Calculated properties

compound  space group  system  expt.  theory  result
hexagonal MoGe2  P6222  -  -  r2SCAN  highest zone-centre line's slope with pressure 2.13 cm⁻¹ per GPa; highest zone-centre line's Grüneisen parameter 1.48; highest Raman-active line's slope with pressure 2.13 cm⁻¹ per GPa; least Grüneisen parameter of a zone-centre line above 50 cm⁻¹ 1.11; bulk modulus under hydrostatic pressure 175 GPa; highest vibration at Γ, without the longitudinal shift 252 cm⁻¹
hexagonal Sc6FeAs2  P-62m  -  -  r2SCAN+rVV10  net moment 0.1 μB per atom
tetragonal LaOBr  P4/nmm  -  optical gap = 5.35 eV (powder, diffuse reflectance edge)  HSE06  calculated band gap 5.3 eV
monoclinic ScZr4Te8  C2/m  start: r²SCAN  -  G₀W₀@r2SCAN  quasiparticle weight Z at the Fermi level by G0W0 from r2SCAN 0.662; narrowing of the bands at the Fermi level by G0W0 from r2SCAN -3 %; occupied bandwidth by G0W0 from r2SCAN 5.90 eV
tetragonal Ta4Nb4W  I4/mmm  -  -  r2SCAN  bulk modulus 201 GPa
orthorhombic Au2O(SeO3)2  Pba2  -  -  HSE06  calculated least direct gap 3.00 eV; calculated band gap with spin-orbit coupling 3.04 eV
Cu2In2Se3S  C2  -  -  r2SCAN  volume 24 Å³ per atom
rhombohedral Al2CO  R-3m  -  -  r2SCAN  lattice thermal conductivity in its best direction at 300 K by the Boltzmann equation in r2SCAN 18.24 W/(m K)
tetragonal Ag2FeSnSe4  I-42m  -  -  r2SCAN  largest atomic moment 3.32 μB; magnetisation 0.00 T; lead of parallel spins over the best other order -17 meV per magnetic atom
Ti4Co25  I-43m  -  -  r2SCAN  shear modulus 72 GPa; Young's modulus 194 GPa
rhombohedral Pt3Te8  R-3  -  -  r2SCAN+rVV10  density 9.66 g/cm³; energy above competing phases 84 meV/atom; cohesive energy 3.76 eV/atom; states at Fermi level 0.51 per eV per atom
orthorhombic CaBi3O7  Pnma  -  -  G₀W₀@r2SCAN  narrowing of the bands at the Fermi level by G0W0 from r2SCAN -11 %; occupied bandwidth by G0W0 from r2SCAN 5.84 eV; quasiparticle weight Z at the Fermi level by G0W0 from r2SCAN 0.552